compound, symmetry, system, functional, remark, result, experiment
SrSn2As2, R-3m, "neutral As vacancy, (0001) biaxial strain ε = +1.6%, 35-atom cell, relative to the pure elements", MACE-MPA-0 (machine-learned potential), -, formation energy 1.82 eV, -
TiV2NbSi4, Pmm2, -, PBEsol, -, density of states within about 0.4 eV of the Fermi level 0.631 states/eV per atom, -
Janus SnSSe, -, "2D slab, layer count 5", PBE+D3(BJ), -, mean distance to the nearest neighbour 2.639 Å; height between the outermost atoms 26.78 Å; mean spacing of the layers 5.926 Å, -
PtNi, C2/m, -, LDA, -, density of states within about 0.4 eV of the Fermi level 1.556 states/eV per atom; spin polarisation near the Fermi level -39.30 %; largest spin moment on one atom 0.690 μB, "Ni0.5Pt0.5 (alloy, Fm-3m): ordered moment = 0.28 μB (for Ni, magnetic diffuse neutron scattering)"
L10 AuAg, P4/mmm, "(110) surface, 8.2 Å film", PW91, -, surface energy 1.12 J/m², -
Pb6TeS2Se3, Cm, -, PET-OMAD-S (machine-learned potential), -, shear modulus (Hill average) 19.86 GPa; Young's modulus (Hill average) 50.82 GPa; highest zone-centre vibration of the computed cell 177.6 cm⁻¹; energy of mixing from Pb2SSe and Pb2TeSe in the Cm structure 4.684 meV/atom; Poisson's ratio (Hill average) 0.280; longitudinal speed of sound in a polycrystal 2.840 km/s, -
Cd2Zn4S3TeSe2, Cm, -, r2SCAN, -, calculated band gap 0.86 eV, -
Cs2Te3, Cmc2_1, -, PBE, -, formation energy -0.76 eV per atom, -
1T-TiSe2, P-3m1, "sheet, 4 layers", PBE+D3(BJ), -, cleavage energy 0.62 J/m², -
CuClBr, Cm, -, LDA, -, density of states within about 0.2 eV of the Fermi level 0.713 states/eV per atom; mean Fermi velocity 3.154 10⁵ m/s, -
Mg2Zn3CdSSe5, P3m1, -, PBE, -, mean electron effective mass 0.14 electron masses, -
Y3Si2F, P-4m2, "neutral F vacancy, 24-atom cell", PBE, -, density of states within about 0.4 eV of the Fermi level 0.701 states/eV per atom, -
BiSb3Te6, Cm, "neutral Te vacancy (site 2 of 6), 30-atom cell, from the pure elements", PBE+D3(BJ), -, formation energy 1.57 eV, -
TiNbGe2Si2, C2, "(100) facet, 4.3 Å thick", PBE, -, work function 4.32 eV, -
MgInAlO4, R3m, "(11-20) facet, 6.6 Å thick", MACE-MPA-0 (machine-learned potential), -, surface energy 1.07 J/m², -
ordered Hf0.5Zr0.5N, P-6m2, "(11-20) facet, 6.3 Å thick", PBE, -, surface energy 2.39 J/m², -
Si3Ge2Sn, Imm2, "(010) facet, H-terminated 6.0 Å slab", PBE, doubtful: it includes the strain energy of another functional's geometry, surface energy relative to the bulk and H2 molecules 0.206 J/m², -
L10 NiFe, P4/mmm, "(110) facet, 5.2 Å thick", PBEsol, -, density of states within about 0.2 eV of the Fermi level 0.970 states/eV per atom; spin polarisation near the Fermi level -65.12 %; largest spin moment on one atom 2.891 μB, -
3R-niobium diselenide, R3m, "2D slab, thickness 1 layer", PBE+D3(BJ), -, formation energy -0.73 eV per atom, -
In2GaAlN4, P3m1, "neutral In vacancy (site 1 of 2), vs. pure elements, 32 atoms/cell", PET-OMat-S+D3(BJ) (machine-learned potential), -, formation energy 6.15 eV, -
Fe2Co3Pt3, P-4m2, "Cu on the Fe site (next to 8 Co and 4 Pt), Cu doping level: 25%", r2SCAN, -, density of states within about 0.4 eV of the Fermi level 0.609 states/eV per atom; spin polarisation near the Fermi level -53.65 %; net spin moment of the cell 22.9 μB; largest spin moment on one atom 3.271 μB, -
CoWP, Pnma, -, PET-OMat-S (machine-learned potential), -, volume 12.2 Å³ per atom, -
ordered Mg0.2Zn0.8O, I4/mmm, "(110) facet, 8.5 Å thick", B3LYP, -, ionization potential 5.92 eV, -
HfMoN2, P-6m2, "neutral Hf vacancy, 32-atom cell, from the pure elements", MS2, doubtful: it includes the strain energy of another functional's geometry, formation energy 3.57 eV, -